{"formula": "SnTiS4", "sg": "#156", "xc": "PET-MAD-S 1.6+D3(BJ) (machine-learned potential)", "lowest zone-center optical phonon frequency (negative if imaginary) [cm-1]": 28.97}
{"formula": "CsCu2I3", "sg": "#63", "xc": "PBEsol+D3(BJ)", "effective mass of electrons [m_0]": 0.27}
{"formula": "In2B2AsSb3", "sg": "Pmm2", "xc": "r2SCAN", "E_f [eV atom⁻¹]": 0.28}
{"formula": "Zn3TlPAs2", "sg": "P-6m2", "xc": "PBEsol", "E_f [eV atom⁻¹]": 0.00}
{"formula": "HfSi2O6", "sg": "#5", "case": "(001) biaxial strain, ε = +1.6%", "xc": "PBEsol", "calculated smallest valence-to-conduction band gap at the same k-point [eV]": 5.178}
{"formula": "ordered Sc0.5Al0.5N", "sg": "#166", "xc": "AM05", "hole effective mass (harmonic mean over directions) [m_0]": 0.477}
{"formula": "TaMoS4", "case": "2D slab, biaxially strained in plane by +0.8%", "xc": "PBEsol", "mean nearest-neighbour distance [Å]": 2.420, "thickness between the outermost atoms [Å]": 3.099, "minimum first-shell distance around S [Å]": 2.415, "largest S–ligand distance in the first coordination shell [Å]": 2.458}
{"formula": "Nb3Mo2CN4", "sg": "#38", "case": "(001) biaxial strain, ε = -1.5%", "xc": "PBE", "volume [A^3/atom]": 10.4}
{"formula": "BaFeF4", "sg": "#36", "xc": "PBEsol", "remark": "doubtful", "DOS within ~0.4 eV of E_F [states/eV per atom]": 0.540, "DOS spin polarization near E_F [%]": -100}
{"formula": "NbC", "sg": "#225", "case": "using the ZrC cell parameters", "xc": "PBEsol+SOC", "electronic DOS g(E_F) [states/eV per atom]": 0.432, "avg. Fermi velocity v_F [10⁵ m/s]": 7.039}
{"formula": "LiAg2Al", "sg": "Fm-3m", "xc": "PBE", "volume [A^3/atom]": 15.9, "experiment": "volume 15.74 Å³/atom (diffraction)"}
{"formula": "TaO2F", "sg": "#123", "case": "uniaxially strained by +0.75% along [110]", "xc": "PET-OMAD-S (machine-learned potential)", "volume [A^3/atom]": 15.2}
{"formula": "S", "sg": "#154", "xc": "PBE+D3(BJ)", "remark": "doubtful", "lattice constant a [Å]": 4.327}
{"formula": "tetragonal TiH2", "xc": "SevenNet-0 (machine-learned potential)", "energy relative to the fluorite phase [meV per atom]": 0.00}
{"formula": "Ba2ZnTeO6", "sg": "#225", "case": "(001) biaxial strain, ε = -2%", "xc": "PBEsol", "volume [A^3/atom]": 13.3}
{"formula": "WMoIrCoCu4", "sg": "#38", "xc": "rev-vdW-DF2", "DOS within ~0.2 eV of E_F [states/eV per atom]": 0.968}
{"formula": "LaIr2", "sg": "#227", "case": "(001) biaxial strain, ε = -4.5%", "xc": "PBEsol", "DOS within ~0.2 eV of E_F [states/eV per atom]": 0.627}
{"formula": "ZrMoN2", "sg": "#164", "xc": "PBE", "DOS within ~0.2 eV of E_F [states/eV per atom]": 0.313, "avg. Fermi velocity v_F [10⁵ m/s]": 3.632}
{"formula": "ordered Mg0.5Zn0.5O", "sg": "#12", "case": "+2% axial strain along [001] at fixed cross-section", "xc": "MACE-MPA-0 (machine-learned potential)", "strain energy per atom [meV per atom]": 3.466, "uniaxial stress (tension positive) [GPa]": 5.490}
{"formula": "Al5P2As2Sb", "sg": "#44", "xc": "PBEsol", "effective mass of electrons [m_0]": 0.35}
{"formula": "LaYAl2O6", "sg": "#164", "xc": "r2SCAN", "calculated energy band gap [eV]": 4.16}
{"formula": "VTa3Si4", "sg": "Pmmm", "xc": "r2SCAN", "volume [A^3/atom]": 15.0}
{"formula": "P2TeO8", "sg": "C2/m", "xc": "PBE+D3(BJ)", "mass density [g/cm^3]": 3.751, "mean nearest-neighbour distance [Å]": 1.573, "lattice constant a [Å]": 15.87, "lattice constant b [Å]": 5.214, "cell parameter along the c axis [Å]": 6.960, "lattice angle β of the conventional cell [degrees]": 102.5}
{"formula": "Sr3AsBi", "sg": "Pm-3m", "xc": "HSE06", "calculated energy band gap [eV]": 0.21}